Calculated properties

bcc cobalt metal / DFT-HSE06 / computed Eg 0.00 eV [experiment: Co (P63/mmc): band gap = 0 eV (a metal, no gap)]
RbPbIBr2 [Cmc2_1, orthorhombic] / PBE0 / computed Eg 4.22 eV
C2H4N2O2 [P21/c] / HSE06+D3 / computed Eg 4.95 eV
ordered Mg0.8Zn0.2Te [R3m, rhombohedral] / DFT-PBEsol / computed Eg 1.54 eV